Calculated properties

Q: What does PET-OMat-S (machine-learned potential) give for RuNiSi in P-62m?
A: The lowest optical phonon at the zone centre (negative if imaginary) is 89.07 cm⁻¹.

Task: estimate the DFT-LDA result for Bi substituting for Nb in NbWS3Se in P3m1 (1 in 4).
Answer: density of states within about 0.4 eV of the Fermi level 0.285 states/eV per atom

Q: What does HSE06@PBE give for the (110) surface of ZrPtGe in F-43m (10.8 Å film)?
A: The calculated smallest direct gap is 0.553 eV.

Q: What does DFT (PBEsol) give for CsNC in Amm2?
A: The volume is 24.5 Å³ per atom.

Task: estimate the r2SCAN meta-GGA result for NaAuPb in Fmmm.
Answer: volume 24.5 Å³ per atom

Q: What does DFT (PBEsol) give for NiMn in P4/mmm?
A: The largest spin moment on one atom is 2.632 μB.

Task: estimate the DFT (PBEsol) result for Hf₂CN in R-3m.
Answer: density of states within about 0.4 eV of the Fermi level 0.217 states/eV per atom

Task: estimate the MACE-MPA-0 (machine-learned potential) result for Al₂InGa₅As₈ in Cm.
Answer: energy of formation -0.36 eV per atom

Task: estimate the r2SCAN meta-GGA result for HfTiSi₆O₁₆ in C2 (remark: doubtful).
Answer: hole mass (harmonic mean over directions) 1.905 m_e

Q: What does LAK give for NaAgLi₂S₂ in P-4m2?
A: The volume is 19.1 Å³ per atom.

Q: What does r2SCAN meta-GGA give for a neutral nitrogen-site vacancy (V_N) (site 1 of 2) in Hf₄CN₃ in Cmmm (32-atom cell)?
A: The density of states within about 0.4 eV of the Fermi level is 0.249 states/eV per atom.

Q: What does MACE-MPA-0 (machine-learned potential) give for Cu₃Al₄ in C2/m?
A: The energy of formation is -0.11 eV per atom.

Task: estimate the WC result for Cu3Zn2Pd in P-3m1.
Answer: density of states within about 0.4 eV of the Fermi level 0.314 states/eV per atom

Q: What does vdW-DF-cx give for PbBrI in R3m?
A: The calculated smallest direct gap is 2.355 eV.

Task: estimate the DFT (PBE) result for the Ta₂NbCN₂ (010) surface in Amm2 (13.8 Å film).
Answer: density of states within about 0.2 eV of the Fermi level 0.400 states/eV per atom

Q: What does DFT (PBEsol) give for RbAlF₄ in P4/mbm?
A: The volume is 13.8 Å³ per atom.
Experimentally, it has a volume of 13.74 Å³/atom (diffraction).

Task: estimate the PBE+D3(BJ) result for NbSn₃S₈ in P-3m1 (remark: doubtful).
Answer: density of states within about 0.4 eV of the Fermi level 0.280 states/eV per atom

Task: estimate the DFT (PBE) result for a neutral As interstitial in CuPt-ordered Ga2PAs in R3m (28-atom cell).
Answer: largest shift of a host atom 1.033 Å

Task: estimate the r2SCAN meta-GGA result for an ultrathin sheet of Hf₃ZrS₂Se₄Te₂.
Answer: energy of mixing from Hf2SSe2Te and Zr2SSe2Te as such sheets -0.251 meV/atom

Task: estimate the DFT (PBE) result for the Al₂AsP (11-20) surface in P3m1 (5.9 Å film).
Answer: electron affinity 4.46 eV

Q: What does SevenNet-0+D3(BJ) (machine-learned potential) give for a neutral oxygen-site vacancy (V_O) (site 3 of 3) in GeSi₃O₈ in Cmmm (48-atom cell, from the pure elements)?
A: The defect formation energy is 6.34 eV.

Q: What does PBE+rVV10L give for TiSnS₂Se₂ in Pm?
A: The density of states within about 0.2 eV of the Fermi level is 0.264 states/eV per atom.

Task: estimate the HSE06 hybrid DFT result for In₃PAsSb in Imm2.
Answer: calculated widest gap near the Fermi level 0.536 eV and calculated gap between filled and empty levels 0.536 eV

Q: What does PBE+D3(BJ) give for Na4Li2CdCl8 in I4/mmm (remark: doubtful)?
A: The hole mass (harmonic mean over directions) is 2.101 m_e.

Task: estimate the PET-OMat-S (machine-learned potential) result for HfZr₄N₅ in I4/m.
Answer: volume 12.0 Å³ per atom

Q: What does r2SCAN+rVV10 give for SnGe₂O₆ in C2/c?
A: The calculated widest gap near the Fermi level is 3.028 eV and the calculated gap between filled and empty levels is 3.028 eV.

Q: What does r2SCAN meta-GGA give for the MoAlSi (0001) surface in P3₂12 (6.6 Å film)?
A: The calculated band gap is 0.00 eV.

Q: What does DFT (PBEsol) give for a neutral tantalum-on-niobium antisite defect (Ta_Nb) in TaNbCN in R3m (28-atom cell)?
A: The density of states within about 0.4 eV of the Fermi level is 0.307 states/eV per atom.

Task: estimate the revPBE result for Sn₃Ge₃N₈ in P-6 (remark: doubtful).
Answer: hole mass (harmonic mean over directions) 2.284 m_e

Q: What does DFT (PBEsol) give for a neutral tin-on-silicon antisite defect (Sn_Si) (next to 4 Si) in SnSi₇ in P-43m (32-atom cell, Sn-rich)?
A: The defect formation energy is 0.42 eV.

Q: What does rigid-ion Morse (force field) give for Li₂Ge₂O₅ in Ccc2?
A: The volume is 13.2 Å³ per atom.

Q: What does DFT (PBEsol) give for a copper-on-zinc substitution (Cu_Zn) in ScZnAlO₄ in R3m (1 in 4)?
A: The substitution energy is 2.64 eV.